DFT results

[rev-vdW-DF2] boron phosphide in No. 194: volume = 17.2 Å³ per atom [lab value: BP (F-43m): volume = 11.68 Å³/atom (diffraction)]